Calculations on PbIn4Te3 (I4/mcm) with r2SCAN+rVV10 yield a volumetric mass density of 7.13 g/cm3, a signed distance to the hull of all other phases (positive above) of 71 meV atom⁻¹, an atomisation energy per atom of 2.92 eV atom⁻¹ and a DOS at EF of 0.059 per eV per atom.
Calculations on Ga4Ge3O12 (C2/m) (temperature: 300) with r²SCAN yield a lattice thermal conductivity along [001] at 300 K obtained by solving the BTE with r2SCAN force constants of 11.22 W/m-K.
With r²SCAN, we obtain for α-antimony tetroxide a net magnetization of 0.0 μ_B/atom.
Calculations on MgCdSi2As4 (I-4) with r2SCAN, Reuss's bound at 300 K yield a BR (300 K, r2SCAN) of 65.0 GPa.
With HSE06, we obtain for LaNb3O6 (P6322) a computed Eg^dir of 2.33 eV, a computed E_gap with SO coupling of 2.14 eV, a volumetric mass density of 6.34 g/cm3 and a signed distance to the hull of all other phases (positive above) of -60 meV atom⁻¹.
With PBEsol, we obtain for the (110) facet of A15 Mo3Ir a surface formation energy of 3.2 J/m^2.
With r2SCAN+rVV10, we obtain for In3TaS2 (R3m) a volumetric mass density of 7.33 g/cm3, a signed distance to the hull of all other phases (positive above) of 16 meV atom⁻¹, an atomisation energy per atom of 4.40 eV atom⁻¹ and a DOS at EF of 0.31 per eV per atom.
Calculations on BaSiC (P2) (compare: mixture) with BEEF-vdW yield an E_f (BEEF-vdW) of -0.193 eV atom⁻¹, a Bayesian error estimate for the energy of formation (BEEF-vdW) of 0.095 eV atom⁻¹, a spread in the energy relative to the mixture of competing phases of 97 meV atom⁻¹ and an ensemble probability of stability against decomposition into its competing phases of 12 %.
With r2SCAN+rVV10, we obtain for Rb8In27Sb19 (R3) (temperature: 300) a lattice thermal conductivity along [001] at 300 K obtained by solving the BTE with r2SCAN force constants of 0.43 W/m-K.
Calculations on Hf3TiNi4Ge4 (P-43m) (gap: own, wavelength: 365, period: 100, width: 30, height: 150) with Meep, on r2SCAN yield a WGP ER (λ = 365 nm) of 64.3 dB and a WGP transmission T (λ = 365 nm) of 58 %.
With r2SCAN+U, we obtain for potassium ferrite (Pna21) a formation energy from the elements of -1.8 eV atom⁻¹. Experiment gives KFeO2 (Pbca) a formation enthalpy of -691 kJ/mol (298 K, thermochemical tables).
With HSE06, we obtain for GaSe3 (P-1) an average volume per atom of 33 Å3/atom.
Calculations on NiHfSi2O7 (C2) with r2SCAN+U yield a largest site-resolved magnetic moment of 1.74 μ_B, a μ0M of 0.00 T and an energy by which FM order is favored over the best competing order of -1 meV per magnetic atom.
With r2SCAN+U, Reuss's bound at 300 K, we obtain for Ca2CrNbO6 (P21/c) a r2SCAN+U Reuss bulk modulus BR at 300 K of 175.2 GPa.
With HSE06, we obtain for ScTi4Ni4CuGe5 (R3m) a formation energy from the elements of -0.7 eV atom⁻¹.
Calculations on titanium disulfide (R-3m) (gap: HSE06) with Meep, on r2SCAN+D4 with the gap of HSE06 yield a two-pitch best-focus delta of the mask of 9.8 nm and a dense-line contrast of the mask of 93.9 %.
Calculations on SiB2S3 (R-3m) with r²SCAN yield an average volume per atom of 33 Å3/atom.
With r²SCAN, we obtain for AlSiPN4 (P21/m) an average volume per atom of 11 Å3/atom.
Calculations on Ti2Nb3Co4CuGe5 (I-4m2) with r²SCAN yield an average volume per atom of 15 Å3/atom.
With r²SCAN, we obtain for La6Mg23Si (Fm-3m) an absolute ratio of negative- to positive-Grüneisen mode contributions to thermal expansion at 300 K, calculated with r²SCAN of 0.00 %, an orientationally averaged coefficient of linear thermal expansion αL at 300 K from fully quasiharmonic r²SCAN calculations of 16.9 ×10⁻⁶ K⁻¹ and a classical-limit thermal pressure coefficient (r2SCAN) of 1.90 MPa/K.
With r2SCAN+rVV10, we obtain for KBa2Ag3Te6 (Pmmn) a 633 nm reflectivity contrast between light polarizations of 7 points and a redness minus yellowness (a* − b*) of 22.
With r2SCAN+rVV10, we obtain for PoTe (P-3m1) a modulus of elasticity in shear of 16 GPa and a Young modulus of 39 GPa.
Calculations on BiZr3Te2 (P-62m) with r²SCAN yield an average volume per atom of 25 Å3/atom.
Calculations on the (102) surface of LaCuSbO (P4/nmm) with r2SCAN+rVV10 yield a workfunction of 4.0 eV.